Simulation summary

| Compound | Space group | System | Theory | Remark | Computed band gap [eV] | experiment |
|---|---|---|---|---|---|---|
| yellow-phase CsPbI3 | - | lattice parameters and atomic positions from r2SCAN+rVV10 | B3LYP | - | 3.60 | - |
| Ag8GeS6 | Pna2_1 | structure from r2SCAN relaxation | DD-RSH-CAM with spin-orbit coupling | - | 1.75 | band gap 1.4 eV (single crystal) |
| monoclinic Cu2GeS3 | Cc | - | vdW-DF-cx | - | 0.15 | band gap 1.65 eV (powder, 295 K, quantum-efficiency edge) |
| Sc3CrO6 | R-3 | - | r²SCANh | - | 4.43 | - |
| RbSn2Br5 | I4/mcm | lattice parameters and atomic positions from r2SCAN+rVV10 | G0W0 from r²SCAN | - | 3.93 | band gap 3.08 eV (powder, diffuse reflectance) |
| FePS3 | C2/m | - | PBE0 | - | 3.45 | - |
| CsCl-type CsAu | Pm-3m | - | r²SCAN0 | - | 2.06 | optical gap 2.5 eV (strong excitonic absorption threshold, weaker absorption at lower energies, optical absorption) |
| RbTbSe2 | R-3m | - | rVV10 | 4f levels left out | 1.80 | - |
| rock-salt EuTe | Fm-3m | - | B3LYP | - | 2.12 | band gap 2.0 eV (NaCl type, 4f to 5d(t2g) conduction band) |
| alpha-quartz GeO2 | - | - | r²SCANh | - | 5.27 | band gap 6.6 eV (hexagonal, quartz type) |
| CsHoZnTe3 | Cmcm | - | MS2 | 4f levels left out | 1.48 | band gap 2.12 eV (orthorhombic, approximate) |
| BaZnOS | Cmcm | on the r2SCAN structure | G0W0 from r²SCAN | - | 4.02 | optical gap 3.9 eV (give or take 0.3, at an unstated temperature, by diffuse-reflectance spectroscopy) |
| SbTeI | C2/m | - | PBE0 | - | 1.92 | SbTeI (phase not stated): optical gap 1.25 eV (along c, E parallel to c) |
| hawleyite (CdS) | - | - | r²SCANh | - | 2.13 | band gap 2.53 eV (zincblende, 0 K, direct) |
| Rb3Sb2Br9 | P-3m1 | - | r²SCANh | - | 2.51 | optical gap 2.48 eV (at an unstated temperature) |
| vacancy-ordered double perovskite Cs2TeI6 | - | - | r²SCAN0 | - | 2.64 | optical gap 1.52 eV (optical) |